Simulation summary

According to hybrid DFT (HSE06), AlVO3 in R32 has an average volume per atom of 9 Å³ per atom.
According to DFT (r2SCAN), thallium(I) metavanadate in Pm-3m, No. 221 has an average volume per atom of 11 Å³ per atom.
According to DFT-PBEsol, niobium(IV) oxide in I4/mmm, No. 139 has an average volume per atom of 19 Å³ per atom. When NbO2 (I41/a) is measured, the volume is 11.71 Å³/atom (diffraction).
At the DFT (r2SCAN) level, Co2Ga3 in I4/mmm shows an average volume per atom of 14 Å³ per atom.
According to r2SCAN+rVV10, Y2SbO5 in P21/c, No. 14 has an average volume per atom of 14 Å³ per atom.
According to DFT (r2SCAN), Sn4Co in Ccce, No. 68 has an average volume per atom of 22 Å³ per atom.
At the DFT (r2SCAN) level, BiSrBaF7 in P212121, No. 19 (non-spin-polarized) shows an average volume per atom of 16 Å³ per atom.
According to r2SCAN+rVV10, ZrAg4As3 in P21/c has an average volume per atom of 18 Å³ per atom.
According to DFT (r2SCAN), ZnCuSrF7 in C2/c, No. 15 has an average volume per atom of 12 Å³ per atom.
According to r2SCAN+rVV10, ZrPb2O5 in P212121, No. 19 has an average volume per atom of 14 Å³ per atom.
At the DFT (r2SCAN) level, YCo3Ag3 in P21/m shows an average volume per atom of 16 Å³ per atom.
According to DFT (r2SCAN), TiYN2 in P1, No. 1 has an average volume per atom of 12 Å³ per atom.
At the r2SCAN+U level, FeTiO3F in Cc shows an average volume per atom of 11 Å³ per atom.
At the r2SCAN+rVV10 level, Mg4Si2O9H2 in Imm2, No. 44 shows an average volume per atom of 14 Å³ per atom.
At the DFT (r2SCAN) level, NiMnSc6 in Amm2, No. 38 (non-spin-polarized) shows an average volume per atom of 20 Å³ per atom.
According to r2SCAN+rVV10, CrHo2O2S4 in P21/c, No. 14 has an average volume per atom of 16 Å³ per atom.